LDA gives In3GaAs3P (space group Cm) an E_f of -0.23 eV per atom.
PBEsol predicts that K5CuAs2 (space group R-3m) has an E_f of -0.32 eV per atom.
MACE-MPA-0 (machine-learned potential) gives BaRhO6I (space group P312) an atomic volume of 15.9 Å3/atom.
PBEsol predicts that ScInGaCoO6 (space group R3) (remark: doubtful) has a conduction-band effective mass of 2.45 m0.
LDA predicts that ScAg2SbS4 (space group P2/m) has a calculated direct gap E_g,dir of 0.876 eV.
LMBJ predicts that Sr2AuAsO6 (space group C2/m) (+0.75% biaxial strain in the (010) plane) (remark: doubtful) has a hole eff. mass (directional harmonic avg.) of 3.405 m0.
r2SCAN-L gives HfNbCS (space group P3m1) (remark: doubtful: it includes the strain energy of another functional's geometry) an E_f of -1.20 eV per atom.
MACE-MPA-0 (machine-learned potential) gives BeMgO2 (space group I-42d) a second-order elastic constant C44 of 124.8 GPa, a ν_H of 0.283, a longitudinal wave speed c_L in a polycrystal of 9.242 km s⁻¹, a shear sound speed (polycrystalline) of 5.081 km s⁻¹ and a Debye temperature Θ_D from the average sound velocity of 800.6 K.
PBEsol gives LuNi2 Laves phase (remark: doubtful) a D_calc of 11.49 g/cc, a mean distance to the closest neighbouring atom of 2.604 Å, an a-axis lattice constant of 6.965 Å and a mean distance d_avg of the 16 nearest atoms from the Lu site of 2.920 Å. Measurements on LuNi2 (Fd-3m) find a = 7.064 Å (powder X-ray diffraction).
HSE06 gives Lu3AlO6 (space group Cmc2_1) a calculated energy gap of 5.71 eV.
r2SCAN gives CuSiNS (space group R3m) a calculated energy gap of 0.00 eV.
WC predicts that BaTiSe3 (space group P4mm) has a DOS within ~0.2 eV of E_F of 0.255 states/eV per atom.